rev-vdW-DF2 run on C1 Si1 Sn2 (P-6m2, no. 187) finished: D(E) averaged from about 0.2 eV below to about 0.2 eV above EF = 0.450 states/eV per atom, mean Fermi speed = 3.830 10⁵ m/s
DFT (PBEsol) run on Cs1 H6 K1 Mn1 (F-43m, no. 216) finished: bulk modulus K = 14 GPa
DFT (PBEsol) run on B1 RbCl, -1.5% isotropic strain within the (001) plane finished: lowest ω_opt(Γ) (< 0 if imaginary) = 107.7 cm-1, mean electronic dielectric constant ε∞ = 2.424 [measured: unstrained RbCl (Fm-3m): electronic permittivity = 2.19]
r2SCAN meta-GGA run on η2-AlCu, +4.5% strain along the [001] axis, no transverse cell relaxation (remark: doubtful) finished: energy relative to the unstrained structure = 16.07 meV/atom
PBE+D3(BJ) run on ordered Sn0.75Ge0.25S2 (P2/m, no. 10) finished: ΔHf = -0.47 eV per atom
GW (G0W0 from LDA) run on CsCl-type CsI, external pressure of 4.5 GPa finished: calculated Eg (direct) = 5.625 eV [measured: CsI (Pm-3m) at ambient pressure: band gap = 6.2 eV]
GFN1-xTB (tight binding) run on ordered Ga0.2Al0.8P (Cm, no. 8) finished: volume = 21.6 A^3/atom
DFT (PBEsol) run on C5 Ge1 Sn2 (P3m1, no. 156) finished: calculated VBM–CBM gap = 0.00 eV